We ran DFT-HSE06 on Rb3Mg2ICl6 (space group #139) and found that its calculated lowest direct bandgap is 4.95 eV.
We ran DFT-PBEsol on the (001) surface of Ta2Te (space group P4/nmm) and found that its work function φ is 3.77 eV.
When β-PbO2 (space group P42/mnm) is calculated with r2SCAN+U, the magnetization M is 0.00 Bohr magnetons per atom.
We ran DFT-r2SCAN on the (1 1 2) facet of ScW2B4 (space group #71) and found that its E_surf is 2.62 J m-2.
When AlF3 (space group #2) is calculated with DFT-r2SCAN, the volume is 11.2 A^3/atom. In experiments on AlF3 (R-3c), the volume is 10.90 Å³/atom (diffraction).
When AgAl5S8 (space group #51) is calculated with DFT-HSE06, the calculated lowest direct bandgap is 2.58 eV and the calculated band gap with SOC is 2.48 eV.
We ran DFT-r2SCAN on Rh2FeGa (space group #139) and found that its magnetization M is 1.13 Bohr magnetons per atom.
When Mn4AlB5 (space group #63) is calculated with DFT-r2SCAN, the calculated density is 5.63 g/cc, the decomposition energy (negative if stable) is 19 meV/atom, the cohesive energy (E_coh) is 5.13 eV atom⁻¹ and the density of states at the Fermi level is 0.36 per eV per atom.
We ran r2SCAN+rVV10 on the (20-1) surface of Bi3Sb2Te2 (space group C2/m) and found that its E_surf is 0.36 J m-2.
We ran r2SCAN+rVV10 on the (1 1 0) facet of Mg3Rh2Cu2CdSb4 (space group #115) and found that its E_surf is 1.23 J m-2.
When MgScTe2 (space group #166) is calculated with DFT-r2SCAN, the bulk elastic modulus is 55 GPa.
We ran HSE06 with spin-orbit coupling where it matters, averaged at 300 K, over all directions on CuHg2AlTe4 (space group #31) and found that its ⟨mh*⟩ (HSE06) is 0.39 m₀.
We ran DFT-r2SCAN on the (1 1 4) facet of Zr5Ir3Au7 (space group #107) and found that its E_surf is 1.47 J m-2.
When Lu3TaV7SiO24 (space group #1) (element: Si) is calculated with r2SCAN, with a core hole, the average Si 2p3/2 binding energy (core-hole method) is 102.13 eV and the site-to-site spread in Si 2p3/2 binding energy (max − min) is 0.00 eV.
We ran r2SCAN+U on La15Cu16PdO48 (space group Cm) and found that its formation energy per atom is -2.13 eV atom⁻¹.
When NaSr4SiS4 (space group P-42m) is calculated with DFT-HSE06, the calculated energy gap is 0.72 eV.
When Mg2TeS (space group P-4m2) is calculated with DFT-HSE06, the valence-band Nv*K* at the HSE06 level is 1.2, the smallest eigenvalue of the HSE06 hole effective mass tensor is 0.50 m₀, the maximum effective mass of holes over all directions with the HSE06 hybrid functional is 2.37 m₀, the smallest HSE06-calculated vertical energy distance from the hole band to the next band near the VB edge is 0.32 eV, the assured hole Fermi surface complexity factor (HSE06) is 1.1 and the assured hole density-of-states effective mass (HSE06) is 0.70 m₀.
We ran DFT-r2SCAN on La7NdBi7IO32 (space group P1) and found that its calculated density is 7.51 g/cc and its decomposition energy (negative if stable) is 46 meV/atom.
We ran r2SCAN+rVV10 on BaAc7Sb5Te2Se (space group P4/mmm) and found that its elastic shear modulus is 30 GPa and its Young's modulus (Y) is 75 GPa.
When the (0 0 1) facet of Zn12As7Te2 (space group #12) is calculated with DFT-r2SCAN, the work function φ is 4.82 eV.
When ScGaO3 (space group #12) is calculated with r2SCAN, of the electrons alone, at long wavelengths, the birefringence δ is 0.088 and the refraction index is 1.961.
We ran DFT-r2SCAN on SrCaCdF6 (space group #174) and found that its formation energy per atom is -3.62 eV atom⁻¹.
When PtHf7V8W4O48 (space group #1) is calculated with DFT-r2SCAN, the calculated density is 4.79 g/cc, the decomposition energy (negative if stable) is 19 meV/atom and the cohesive energy (E_coh) is 6.53 eV atom⁻¹.
We ran DFT-r2SCAN on Ni2RhSi6 (space group #65) and found that its formation energy per atom is -0.23 eV atom⁻¹.
When the (01-11) facet of In2Te (space group #164) is calculated with DFT-r2SCAN, the r²SCAN adsorption energy E_ads of molecularly adsorbed CO2 is -0.12 eV.
We ran DFT-r2SCAN on the (2-1-13) facet of NaLa7Zr6N14 (space group #148) and found that its E_surf is 1.04 J m-2.
We ran DFT-r2SCAN on Hf12PbGe5C6 (space group P-62m) and found that its calculated density is 11.91 g/cc, its decomposition energy (negative if stable) is 56 meV/atom, its cohesive energy (E_coh) is 6.86 eV atom⁻¹ and its density of states at the Fermi level is 0.33 per eV per atom.
When LiSr5GdMg5O12 (space group #11) is calculated with HSEsol, the calculated density is 5.03 g/cc and the decomposition energy (negative if stable) is 87 meV/atom.
We ran DFT-r2SCAN on AgHf8C4S8 (space group #164) and found that its calculated density is 7.87 g/cc, its decomposition energy (negative if stable) is 95 meV/atom, its cohesive energy (E_coh) is 6.52 eV atom⁻¹ and its density of states at the Fermi level is 0.16 per eV per atom.
When SiO2 (space group P-62c) is calculated with DFT-HSE06, the calculated energy gap is 7.31 eV. As measured, SiO2 (phase not stated) has a band gap of 9.0 eV (indirect).
When SrSiO2(OH)2 (space group #19) is calculated with DFT-r2SCAN, the calculated density is 3.47 g/cc, the decomposition energy (negative if stable) is -3 meV/atom and the cohesive energy (E_coh) is 5.23 eV atom⁻¹.
We ran DFT-r2SCAN on Ag2ZnGeS4 (space group #7) and found that its calculated lowest direct bandgap is 1.58 eV. In experiments on Ag2ZnGeS4 (tetragonal, I-42m), the band gap is 2.5 eV.